DFT results

NbWSi4, (100) film, about 8 Å thick ({001} on the underlying tetragonal axes), with As for the outermost Si by PBEsol → WF 4.8 eV
Mg2HgZnTe4 [R3m], (11-20) surface plane, 6.9 Å thin film by PBE → ⟨dNN⟩ 2.731 Å, extent of the slab's atomic coordinates along the surface normal 5.165 Å, smallest interatomic separation 2.618 Å
AgP2VSe6 [C2] by PBE+D3(BJ) → a 6.297 Å, lattice constant b 10.98 Å, lattice parameter c 6.807 Å, crystal density 5.132 g cm⁻³, ⟨dNN⟩ 2.311 Å, conventional unit-cell parameter β 107.3 degrees; vs observed: a = 6.34, b = 11.02, c = 6.982 Å (on the paper's own axes)
Na2SnWO6 [R-3], substitutional Mo impurity at the W site (MoW), 1 of 4 replaced by PBE (remark: doubtful: it includes the strain energy of another functional's geometry) → substitutional energy 1.2 eV
TaMoS4 [P-6m2], substitutional Re impurity at the Mo site (ReMo), 1-in-4 doping, with -1.2% equibiaxial strain parallel to (0001) by LDA → electronic DOS in a window of about ±0.4 eV centered on the Fermi energy 0.387 states/eV per atom
ordered GaTe0.5Se0.5 [P63mc], two-dimensional crystal, layer count 3 by HSE06@PBE (remark: doubtful) → EA 3.6 eV
TaNbO5 [Pm], Ti substituting for Nb, 1 in 4 by PBEsol → a 3.837 Å, lattice constant b 3.850 Å, lattice parameter c 6.758 Å, average bond length at the dopant site (6 nearest neighbors) 1.978 Å, relative change in volume per atom -0.671 %
Hf2ZrSnO8 [Cm] by SevenNet-l3i5 (machine-learned potential) → arithmetic mean of the Voigt and Reuss shear moduli 42.62 GPa, Hill Young's modulus EH 118.1 GPa, highest zone-center phonon frequency of the computed cell 747.1 cm^-1, HfZrO4–HfSnO4 mixing energy (C2/m endmembers as reference) 4.814 meV atom⁻¹, Poisson's ratio (Hill) 0.386, polycrystalline longitudinal elastic wave velocity vl 5.846 km/s
ordered GaTe0.75S0.25 [P3m1], neutral S-on-Te antisite defect (STe) (site 2 of 3), 32-atom cell, μi = μi(pure element) by PBEsol+D3(BJ) (remark: doubtful: it includes the strain energy of another functional's geometry) → defect formation enthalpy ΔHf -0.7 eV
ScCu3In2O6 [C2/m], (010) surface plane, 4.9 Å thin film by HSE06 → ionization potential 5.0 eV
HgZnTe2 [R3m], (11-20) surface, 8.9 Å film by PBEsol → surface energy γ 0.2 J m⁻²
ordered Sn0.5Ge0.5Se [Pmc21] by rev-vdW-DF2 → computed direct band gap 0.902 eV